PBEsol run on Co2FeAl (P4/mmm), (110) surface, 4.0 Å film finished: work function = 4.6 eV
PBEsol run on ordered Ba0.5Sr0.5Cl2 (P4/mmm), (101) surface plane, 4.1 Å film finished: electron affinity = 2.0 eV
rev-vdW-DF2 run on ferroelectric orthorhombic hafnium oxide, (100) surface plane, 10.5 Å film finished: ionization energy = 7.3 eV
PBE run on ZrIr3 intermetallic, (111) film, about 9 Å thick, with Cd for the outermost Ir finished: mean distance to the nearest neighbour = 2.687 Å, height between the outermost atoms = 8.259 Å, distance from a replaced site to the nearest atom of the rest of the film = 2.997 Å
PBEsol run on ordered Al0.75Ga0.25P (Cm), (010) surface plane, 3.9 Å film finished: surface energy = 0.8 J/m2
MACE-MPA-0+D3(BJ) (machine-learned potential) run on Sb2SeTe2 (Pm) finished: volume = 30 Å³/atom; vs observed: Sb2SeTe2 (R-3m): volume 30.32 Å³/atom (302 K, diffraction)
LDA run on B2CSe, sheet (remark: doubtful) finished: electron affinity = 4.1 eV
PBE run on MgO (Pm-3n), (001) surface, 9.4 Å film finished: ionization energy = 4.4 eV; vs observed: MgO (Fm-3m): ionisation energy 6.7 eV (MIES)
PBEsol run on ordered GaP0.8Sb0.2 (I-4m2) finished: lattice constant a = 3.938 Å, lattice constant c = 27.84 Å, density = 4.570 g/cm³, mean distance to the nearest neighbour = 2.394 Å, shortest distance between two atoms = 2.373 Å
PBE+D2 run on CaFeCoP2 (I-4m2), (100) surface, 5.7 Å film (remark: doubtful: it includes the strain energy of another functional's geometry) finished: surface energy = 2.0 J/m2
HSE03 run on LiAg2Br3 (lithium silver bromide) (P2/m) finished: computed widest gap near the Fermi level = 2.022 eV, computed gap between filled and empty levels = 2.022 eV
PBEsol run on MgCrPBr (Pmm2) finished: volume = 24 Å³/atom
rigid-ion Morse (force field) run on α-quartz silica, (0001) surface plane, 9.1 Å film finished: surface energy = 2.6 J/m2; vs observed: SiO2 (quartz, P3121): mean surface energy 0.78 J/m² (powder)
PBE run on Ga5AlAs6 (gallium aluminum arsenide) (C222), neutral vacant As site (Va_As) (next to 4 Ga), 24-atom cell, from the pure elements finished: formation energy = 3.0 eV
r2SCAN run on B19 TiPt (Pmma), (001) surface plane, 19.3 Å film (remark: doubtful: it includes the strain energy of another functional's geometry) finished: surface energy = 1.9 J/m2
PBE run on PdTeSe (P3m1), (11-20) surface plane, 9.9 Å film finished: mean distance to the nearest neighbour = 2.534 Å, distance between the film's outermost nuclei = 7.591 Å, shortest distance between two atoms = 2.470 Å